r²SCAN gives zinc-blende CdTe (F4̄3m, no. 216) an optical dielectric constant calculated with r2SCAN of 7.53. When it is measured, the electronic permittivity is 7.21.
r²SCAN gives ZrCa₂O₄ (Pbam, no. 55) an optical dielectric constant calculated with r2SCAN of 3.83.
r²SCAN gives ternary skutterudite Ge₃Ir₂Se₃ (R3̄, no. 148) an optical dielectric constant calculated with r2SCAN of 13.57.
r²SCAN gives Sc₃NS₃ (Pnma, no. 62) an optical dielectric constant calculated with r2SCAN of 7.75.
r²SCAN gives GeSe₂O₈ (C2/c, no. 15) an optical dielectric constant calculated with r2SCAN of 2.94.
r²SCAN predicts that MgPo (F4̄3m, no. 216) has an optical dielectric constant calculated with r2SCAN of 6.05.
r²SCAN predicts that AlMg₂AgTe₄ (I4̄, no. 82) has an optical dielectric constant calculated with r2SCAN of 6.02.
r²SCAN predicts that AgLiO (I4/mmm, no. 139) has an optical dielectric constant calculated with r2SCAN of 5.13.
r²SCAN predicts that TiMgBi₂O₆ (R3, no. 146) has an optical dielectric constant calculated with r2SCAN of 5.77.
r²SCAN predicts that Zn₄TeS₃ (R3m, no. 160) has an optical dielectric constant calculated with r2SCAN of 6.15.
r²SCAN gives In₂Ca₂O₅ (Pnma, no. 62) an optical dielectric constant calculated with r2SCAN of 3.90.
r²SCAN gives CaTe₃O₈ (P4₂/m, no. 84) an optical dielectric constant calculated with r2SCAN of 4.77.
r²SCAN gives Ga₂MgGeN₄ (I4̄2m, no. 121) an optical dielectric constant calculated with r2SCAN of 5.15.
r²SCAN gives Ag₂KCsTe₂ (P3̄m1, no. 164) an optical dielectric constant calculated with r2SCAN of 6.49.
r²SCAN predicts that Sn₃BaO₄ (P6̄2c, no. 190) has an optical dielectric constant calculated with r2SCAN of 5.49.
r²SCAN gives CdMgTe₂ (R3m, no. 160) an optical dielectric constant calculated with r2SCAN of 6.09.
r²SCAN predicts that Sn₂MgO₅ (Cmcm, no. 63) has an optical dielectric constant calculated with r2SCAN of 3.49.
r²SCAN gives dimorphite (As4S3) (Pnma) an optical dielectric constant calculated with r2SCAN of 5.57.
r²SCAN predicts that ZnMg₂O₃ (P3̄m1, no. 164) has an optical dielectric constant calculated with r2SCAN of 3.46.
r²SCAN predicts that GeSiO₄ (I4̄, no. 82) has an optical dielectric constant calculated with r2SCAN of 2.37.
r²SCAN gives CuPt-ordered GaInP₂ (R3m, no. 160) an optical dielectric constant calculated with r2SCAN of 9.71.
r²SCAN predicts that LaTlSe₂ (R3̄m, no. 166) has an optical dielectric constant calculated with r2SCAN of 6.91.
r²SCAN predicts that Cu3HgI3 (C2/m) has an optical dielectric constant calculated with r2SCAN of 5.11.
r²SCAN predicts that chalcopyrite MgGeAs₂ has an optical dielectric constant calculated with r2SCAN of 10.00.